Calculated properties

When VW2Ge2Si4 (010) in Fmmm (15.9 Å film) is calculated with DFT-PBE, the work function φ is 4.3 eV.

When a (100)-oriented surface of Ti-Al compound TiAl in P4/nmm (5.6 Å film) is calculated with vdW-DF-cx, the work function φ is 3.3 eV.

We ran DFT (LDA) on a (100)-oriented surface of barium iron sulfide (BaFe2S4) in I4/m (3.6 Å film) (remark: doubtful) and found that its work function φ is 4.5 eV.

When HfTiGe2Si2 (100) in C2 (6.5 Å film) is calculated with DFT-PBE, the work function φ is 4.1 eV.

We ran DFT-PBE on the (110) surface of ScInN2 in P4/mmm (6.9 Å film) and found that its work function φ is 3.9 eV.

When a (001) film of TiSi2 (about 9 Å thick) is calculated with SCAN, the work function φ is 3.7 eV.

When a 2D form of ZnSiCS in R3m (2 layers) is calculated with PBE+D3(BJ) (remark: doubtful), the work function φ is 3.8 eV.

We ran DFT-PBEsol on marcasite LiO2 (001) (3.9 Å film) and found that its work function φ is 4.2 eV.

We ran DFT-r2SCAN on L11 PtCu (10-10) in R-3m (6.3 Å film) and found that its work function φ is 5.2 eV.

When hexagonal CrSi2 (0001) (8.5 Å film) is calculated with DFT-PBE (remark: doubtful), the work function φ is 4.2 eV. Experiment gives CrSi2 (P6222) a work function of 3.7 eV.

When a (0001) surface slab of Ag (about 7 Å thick, with Co for the outermost Ag) is calculated with DFT-PBE, the work function φ is 4.8 eV.

We ran PW91 on alpha′-Ag3In (111) (7.3 Å film) and found that its work function φ is 4.3 eV.

When a (010)-oriented surface of platinum palladium selenide (PtPdSe4) in P21/c (8.7 Å film) is calculated with revPBE, the work function φ is 4.8 eV.

We ran DFT-PBEsol on neutral antisite tellurium on the bismuth sublattice (site 2 of 3) in a sheet of Bi3SbSe2Te4 (20-atom cell) (remark: doubtful) and found that its work function φ is 4.7 eV.

We ran DFT (LDA) on a (110)-oriented surface of Al-Cu compound Al2Cu in Immm (4.5 Å film) and found that its work function φ is 4.5 eV.

We ran DFT-PBEsol on beta-La (001) (20.4 Å film) and found that its work function φ is 2.9 eV. Experimentally, La (P63/mmc) has a work function of 3.5 eV (photoelectric measurement).

We ran BLYP on the (001) surface of rock-salt HfN in Fm-3m (11.2 Å film) and found that its work function φ is 1.7 eV. In experiments on HfN (Fm-3m), the work function is 3.7 eV.

When a (010)-oriented surface of Mn-Fe-Co compound Mn2Fe2Co in Cm (4.8 Å film) is calculated with DFT-r2SCAN (remark: doubtful), the work function φ is 4.0 eV.

We ran DFT-PBE on the (001) surface of MnP-type NiSi in Pnma (13.8 Å film) and found that its work function φ is 4.4 eV. In experiments on NiSi (Pnma), the work function is 4.82 eV.

When a (001) surface slab of cobalt silicide (CoSi) (about 9 Å thick, with Ni for the outermost Co) is calculated with DFT-PBE, the work function φ is 4.7 eV.

When a (111) surface slab of cobalt silicide (CoSi2) (about 12 Å thick, with Cu for the outermost Si) is calculated with revPBE, the work function φ is 4.2 eV.

We ran WC on a (100) surface slab of cobalt phosphide (CoP) (about 8 Å thick, with B for the outermost P) and found that its work function φ is 4.9 eV.

When Re2SiGe (001) in P21 (9.7 Å film) is calculated with PBEsol+SOC, the work function φ is 4.7 eV.

When the (100) surface of PtNiGeSi in Pmn21 (7.1 Å film) is calculated with DFT-PBE, the work function φ is 4.7 eV.